Compound & Space group & System & Functional & Remark & Result & measured \\
\hline
WGa$_2$ & R$\bar{3}$m & - & optB88-vdW & - & calculated band gap E$_g$ 0.00 eV & - \\
cubic YOF & F$\bar{4}$3m & - & B1WC & without LO-TO splitting & highest-frequency Γ mode without LO–TO splitting 441 cm⁻¹ & - \\
chalcopyrite ZnGeN$_2$ & - & - & r2SCAN & - & calculated band gap E$_g$ 2.02 eV & ZnGeN2 (orthorhombic, Pna21): band gap 3.3 eV \\
Zn5S2Se3 & Imm2 & - & r2SCAN & - & static dielectric constant 9.1 & - \\
Mg$_3$Pb$_2$HgS$_6$ & P3m1 & - & r2SCAN & - & formation energy -0.99 eV atom⁻¹ & - \\
PdNi$_2$Zn & P4/mmm & - & BLYP & - & V/N 13.5 Å^3/atom & - \\
Ta5TiN6 & Imm2 & - & r2SCAN & - & intrinsic resistivity at 300 K 18.8 μΩ·cm & - \\
SrNiSeO$_6$ & P312 & using the SrNiTeO$_6$ cell parameters & HLE16 & doubtful & ε$_∞$ (isotropic average) 6.313; polarization-averaged long-wavelength refractive index 2.513 & - \\
Sc$_2$MoAl$_2$Ga & C2/m & sheared by +3.6% between the [010] and [100] axes & PBEsol & without LO-TO splitting & highest-frequency Γ mode without LO–TO splitting 436 cm⁻¹ & - \\
Ta$_2$HfW$_3$ & Cmmm & - & r2SCAN & - & λ$_e$-ph 0.801; mean free path l$_e$ of conduction electrons at 300 K 5.332 nm & - \\
HfCo$_2$Au & P4/mmm & - & r2SCAN+rVV10 & - & formation energy -0.23 eV atom⁻¹ & - \\
In$_4$SSe & C2/m & - & PBEsol & - & N(E) within ~0.2 eV of E$_F$ 0.314 states/eV per atom & - \\
Ca$_2$AgPtIn$_4$ & Amm2 & - & PBEsol & - & V/N 22.7 Å^3/atom & - \\
Fr4BiAsP4 & Fmm2 & - & r2SCAN+SOC & doubtful: it includes the strain energy of another functional's geometry & formation energy -0.47 eV atom⁻¹ & - \\
Zr2BiSb & R3m & - & HSE06 & - & calculated band gap E$_g$ 0.00 eV & - \\
Mg2ZnSn3O6 & Fmm2 & - & r2SCAN & - & average distance between Zn and its 4 nearest neighbours 2.082 Å & - \\
Sn2PtS3Se3 & Cm & at 1 GPa & rVV10 & - & V/N 23.0 Å^3/atom & - \\
Ge$_5$HfN$_8$ & R$\bar{3}$m & - & PBEsol & - & lowest zone-center optical phonon frequency (negative if imaginary) 77.36 cm⁻¹ & - \\
KAgAsCl6 & C2 & - & PBEsol & - & lowest zone-center optical phonon frequency (negative if imaginary) 28.44 cm⁻¹ & - \\
1T-HfS$_2$ & - & uniaxial [11$\bar{2}$0] strain of -4.5% & HSE06+D3(BJ) & - & calculated min. direct gap 2.372 eV & - \\
NiCu$_2$Al$_3$ & P$\bar{3}$m1 & - & PBEsol+DMFT & - & largest screened d-shell local moment in the paramagnetic phase 0.017 Bohr magnetons; largest unscreened (instantaneous) d-shell local moment 0.919 Bohr magnetons; quasiparticle mass renormalisation 1.037 & - \\
HfSe2 & Fddd & - & HSE06 & - & calculated band gap E$_g$ 1.11 eV & HfSe2 (P-3m1): band gap 1.24 eV (300 K, transmittance and thermoreflectance) \\
Y$_2$PtCd & Fm$\bar{3}$m & - & PET-OMAD-S (machine-learned potential) & without LO-TO splitting & highest-frequency Γ mode without LO–TO splitting 170 cm⁻¹ & - \\
Sr$_3$CaS$_3$O & P4/mmm & - & HSE06 & - & max. Γ phonon freq. (computed cell) 269.9 cm⁻¹ & - \\